DFT results

formula, space group, system, measured, functional, remark, result
Ti2WCu, "Fm-3m, No. 225", -, -, DFT (LDA), -, mean atomic volume 14.2 Å³/atom
BaPdAu2, "R-3m, No. 166", -, -, DFT (LDA), -, lowest zone-center optical phonon frequency (negative if imaginary) 61.37 cm^-1
SrTe3, "P4/mbm, No. 127", -, -, DD-r²SCANH, doubtful: the cell's symmetry or starting geometry may have kept it from a lower structure, calculated band gap 1.15 eV
K2TlCl3, "Immm, No. 71", under biaxial strain of +1% in the (100) plane, -, DFT-HSE06, -, lowest zone-center optical phonon frequency (negative if imaginary) 41.13 cm^-1
CuAu2AsSe4, I-42m, -, -, DFT-PBEsol, -, elastic stiffness c33 85.55 GPa; elastic stiffness c44 20.88 GPa; frequency of the highest optical mode at Γ in the computed cell 204.4 cm^-1; Poisson's ratio (Voigt–Reuss–Hill average) 0.417; isotropic aggregate VP 3.403 km s⁻¹; shear sound speed (polycrystalline) 1.286 km s⁻¹
PbGe8Si3, "P3m1, No. 156", -, -, GFN1-xTB (tight binding), -, lowest zone-center optical phonon frequency (negative if imaginary) 20.10 cm^-1
SrO4Br2, "Ccce, No. 68", -, -, vdW-DF-cx, doubtful: it relaxed to a cell whose proportions differ from the given one's by over 8%, mean atomic volume 16.8 Å³/atom
Na2ThBr3Cl3, "P31m, No. 157", -, -, r²SCAN+D3(BJ), -, mean atomic volume 30.6 Å³/atom
AgGa3As2Se2, P-4m2, -, -, r²SCAN+D3(BJ)-ATM, -, calculated band gap 0.50 eV
Zn4Pt2GaSi, P-6m2, -, -, DFT-PBEsol, -, resistivity ρ at 300 K 13.1 uOhm cm
2H-AgAlO2, -, uniaxial strain ε = +1% along [0001], -, DFT-PBEsol, -, lowest zone-center optical phonon frequency (negative if imaginary) 53.29 cm^-1; average electronic part of the relative permittivity 5.991; static refractive index n(0) averaged over directions 2.448; birefringence (ne − no) -0.137
Ca2CdO3, "Immm, No. 71", -, -, AM05, doubtful: it includes the strain energy of another functional's geometry, heat of formation -2.29 eV/atom
La3GaC, "Pm-3m, No. 221", -, -, HSE03, -, calculated band gap 0.00 eV
InGaS2, "R3m, No. 160", uniaxial strain ε = -1% along [0001], -, PET-OMat-S+D3(BJ) (machine-learned potential), -, mean atomic volume 23.5 Å³/atom
LiTiRhPb, "F-43m, No. 216", uniaxial strain ε = -0.5% along [001], -, DFT-r2SCAN, -, mean atomic volume 16.0 Å³/atom
TiNbAl, "P63/mmc, No. 194", strained +3.6% in shear between [11-20] and [1-100], -, DFT-r2SCAN, without LO-TO splitting, highest-frequency Γ mode without LO–TO splitting 363 cm^-1
Cs2KNaOI2, "Immm, No. 71", under biaxial strain of -2.4% in the (001) plane, -, N12, -, calculated band gap 1.71 eV
YScAlN3, "P3m1, No. 156", uniaxial strain ε = -1.6% along [1-100], -, DFT-PBEsol, -, lowest zone-center optical phonon frequency (negative if imaginary) 143.9 cm^-1; mean phonon thermal conductivity κph at a temperature of 300 K 8.693 W/mK; in-plane (⊥ c) lattice thermal conductivity at 300 K 9.052 W/mK; phonon thermal conductivity along the c-axis at 300 K 7.976 W/mK; average lattice thermal conductivity of the isotopically pure crystal at 300 K 8.694 W/mK
CsRbK2Se2, "P4mm, No. 99", -, -, PET-MAD-S 1.6 (machine-learned potential), -, lowest zone-center optical phonon frequency (negative if imaginary) 42.19 cm^-1
SrCaRh4Sn4, "Cmmm, No. 65", uniaxial strain ε = -1.5% along [001], -, DFT-r2SCAN, -, average DOS within approximately ±0.2 eV of the Fermi level 0.361 states/eV per atom; E_strain 2.066 meV atom⁻¹; uniaxial stress σ (positive in tension) -1.973 GPa
HfPtSi, "F-43m, No. 216", -, -, MGGAC, -, average electron effective mass 0.99 m₀
InAl2BAs4, R3m, -, -, DFT-PBEsol, -, calculated band gap 0.00 eV
LaPd2B2C, I4/mmm, -, -, MS-PBEl, -, mean atomic volume 13.4 Å³/atom
CaLuZn, I4mm, on the lattice of CaLaZn, -, WC, -, average DOS within approximately ±0.2 eV of the Fermi level 0.922 states/eV per atom; average electron speed at the Fermi level 3.214 10⁵ m/s
1T-HfS2, P-3m1, -3% uniaxial strain along [11-20], "unstrained HfS2 (P-3m1): band gap = 2.06 eV (20 K, transmittance and thermoreflectance)", SOGGA11-X, -, calculated band gap 3.26 eV
TaV3C4, "Pm-3m, No. 221", -, -, HISS, -, isotropic aggregate VP 9.093 km s⁻¹; shear sound speed (polycrystalline) 5.531 km s⁻¹; Debye characteristic temperature from elastic data 866.4 K
Cs2KRuH6, "Fm-3m, No. 225", -, -, DFT (LDA), -, K0 27 GPa
Mo3SnS7Te, "P3m1, No. 156", uniaxial strain ε = -0.5% along [1-100], -, optB88-vdW, -, average DOS within approximately ±0.4 eV of the Fermi level 0.096 states/eV per atom
Na2CdSnTe4, "I-4, No. 82", -, -, DFT-r2SCAN, -, heat of formation -0.65 eV/atom
BeIn2SnAs2P2, C2, at 1 GPa, -, WC, -, calculated band gap 0.55 eV
Ni2CuIn4, I4/mmm, -, -, SevenNet-l3i5 (machine-learned potential), -, lowest zone-center optical phonon frequency (negative if imaginary) -46.92 cm^-1
CdAl2Te2Se2, C2, -, -, DFT-PBEsol, -, K0 34 GPa